Computed values

Formula & Space group & Case & Functional & Result \\
\hline
hexagonal La$_3$CuSiS$_7$ (10$\bar{1}$0) & P6$_3$, No. 173 & - & HSE06, as a correction to r2SCAN+rVV10 & ionisation energy (IE) of the most stable crystal face calculated with HSE06 6.06 eV; electron affinity χ calculated with HSE06 3.41 eV \\
monoclinic V$_{15}$WC$_8$ & Cm, No. 8 & W at infinite dilution & DFT (r2SCAN) & solution energy E$_{sol}$ of the solute 0.27 eV; dopant ΔH$_{sol}$ at saturation 0.30 eV; impurity relaxation volume Ω$_{rel}$ 2.7 Å³; binding energy E$_{bind}$ between a dopant atom and a vacancy 0.17 eV \\
rhombohedral Cs$_4$CaF$_6$ (12$\bar{3}$2) & R$\bar{3}$c, No. 167 & - & r2SCAN+rVV10 & surface energy 0.39 J/m2 \\
rhombohedral Ti$_{15}$MoS$_{32}$ & R$\bar{3}$m, No. 166 & - & hybrid DFT (HSE06) & theoretical energy gap 0.46 eV \\
tetragonal LiCuP & P4/nmm, No. 129 & - & DFT (r2SCAN) & volume per atom 14.0 Å³/atom \\
Y2InAl2 & Cmmm & - & r2SCAN+rVV10 & volume per atom 22.8 Å³/atom \\
tetragonal CaZnF$_4$ & I4$_1$/a, No. 88 & - & a hybrid's calculation of manganese's light (HSE06 ΔSCF on r2SCAN+U's structure, scaled to measurement) & Mn²⁺ emission energy 2.19 eV \\
tetragonal CoIr$_3$ & I4/mmm, No. 139 & - & DFT (r2SCAN) & max. atomic moment 2.09 μB; net magnetization 0.57 T; magnitude of the spin polarization at the Fermi level 22 %; E(lowest non-FM order) − E(FM) 76 meV per magnetic atom \\